Computed values

When an AlGaBAs3(010) slab (Cm, no. 8) (t_film = 3.8 Å) is calculated with sX-LDA, the calculated band gap is 2.11 eV.
We ran HSE12 on the (110) surface of rock-salt GaN (Fm-3m) (10.5 Å film) and found that its calculated band gap is 1.16 eV. When bulk GaN (wurtzite, P63mc) is measured, the band gap is 3.5 eV.
We ran TASK on the sodium aluminum lead oxide NaAlPb2O6 (R3, no. 146) and found that its calculated band gap is 1.28 eV.
When Lu7YC3N (Cm, no. 8) is calculated with DFT-PBEsol, the calculated band gap is 0.00 eV.
When a (110) slab of copper tin bismuth telluride CuSnBiTe3 (P21/m, no. 11) (t_film = 7.7 Å) is calculated with DFT (r2SCAN), the calculated band gap is 0.79 eV.
We ran MS-PBEl on PdGaF6 (P-1) and found that its calculated band gap is 0.00 eV.
We ran rev-vdW-DF2 on a 2D sheet of Ga2InTeSe2 (Cm, no. 8) (layer number N = 1) and found that its calculated band gap is 1.10 eV.
We ran PBEsol+D3(BJ) on a (010) slab of cesium gallium chloride CsGaCl3 (P-1, no. 2) (t_film = 13.3 Å) and found that its calculated band gap is 3.81 eV.
When Ga3InAsSb3 (Cm, no. 8) is calculated with hybrid DFT (HSE06), the calculated band gap is 0.00 eV.
When a (100) slab of Ca-Pt-Au-Al compound CaPtAuAl2 (P4/nmm, no. 129) (t_film = 8.6 Å) is calculated with MVS, the calculated band gap is 0.00 eV.
We ran DFT (r2SCAN) on the hafnium titanium silicide Hf2TiSi2 (P4/mbm, no. 127) and found that its calculated band gap is 0.00 eV.
When a (100) slab of V-W compound VW (Cmmm, no. 65) (t_film = 13.8 Å) is calculated with DFT-PBEsol, the calculated band gap is 0.00 eV.
We ran hybrid DFT (HSE06) on a 2D sheet of Ge2Bi2S5 (P-3m1, no. 164) (layer number N = 1) and found that its calculated band gap is 1.14 eV.
We ran EV93 on a 2D sheet of In4S3Se3 (Pm, no. 6) (layer number N = 1) and found that its calculated band gap is 0.74 eV.
We ran hybrid DFT (HSE06) on a (11-20) slab of Ta-Cu compound TaCu2 (P6/mmm, no. 191) (t_film = 10.5 Å) and found that its calculated band gap is 0.00 eV.
We ran hybrid DFT (HSE06) on a (11-20) slab of rubidium magnesium rhodium chloride RbMgRhCl6 (P312, no. 149) (t_film = 6.2 Å) and found that its calculated band gap is 2.63 eV.
When a (001) slab of plutonium telluride PuTe2 (P4/nmm, no. 129) (t_film = 8.7 Å) is calculated with DFT-PBEsol, the calculated band gap is 0.00 eV.
We ran DFT (r2SCAN) on Sr2TeH2 (I4/mmm) and found that its calculated band gap is 2.08 eV.
We ran hybrid DFT (HSE06) on a slab cut parallel to the (001) plane of tungsten nickel silicide WNiSi (around 10 Å in thickness, indices relative to the ordered structure's axes, outermost W exchanged for Ti) and found that its calculated band gap is 0.00 eV.
When a (010) slab of silver tin arsenide AgSn2As3 (Cc, no. 9) (t_film = 19.2 Å) is calculated with HISS, the calculated band gap is 0.21 eV.
When the barium molybdenum tungsten oxide Ba6MoWO12 (R-3, no. 148) is calculated with vdW-DF3-opt1, the calculated band gap is 2.55 eV.
We ran DFT (r2SCAN) on a trirutile Ta2ZnO6(001) slab (t_film = 18.3 Å) and found that its calculated band gap is 2.95 eV. Experimentally, bulk Ta2ZnO6 (Pbcn) has a band gap of 4.36 eV.
When the calcium thorium bromide CaThBr6 (Pmma, no. 51) is calculated with HSE06+D3(BJ), the calculated band gap is 3.25 eV.
We ran hybrid DFT (HSE06) on the Ta-Rh compound Ta7Rh6 (R-3m, no. 166) and found that its calculated band gap is 0.00 eV.
We ran HSE03 on RhNiP (P-62m) and found that its calculated band gap is 0.00 eV.
When a 2D sheet of manganese tin selenide MnSnSe4 (P2/m, no. 10) (layer number N = 1) is calculated with DFT (r2SCAN), the calculated band gap is 0.00 eV.
We ran RS-DDH on tetragonal TiPbO3 (P4mm, no. 99) and found that its calculated band gap is 3.02 eV.
When a (010) slab of Y-Ru-Rh compound Y6RuRh5 (Cmmm, no. 65) (t_film = 7.2 Å) is calculated with hybrid DFT (HSE06), the calculated band gap is 0.00 eV.
When ScCoTiSi2 (C2/m) is calculated with hybrid DFT (HSE06), the calculated band gap is 0.00 eV.
When Ru3Ta3Ni2 (P4mm) is calculated with hybrid DFT (HSE06), the calculated band gap is 0.00 eV.
When CuAg2TaSSe3 (Cm) is calculated with hybrid DFT (HSE06), the calculated band gap is 2.51 eV.
We ran HISS+SOC on a HfCs2Cl4Br2(100) slab (C2/m, no. 12) (t_film = 6.4 Å) and found that its calculated band gap is 5.53 eV.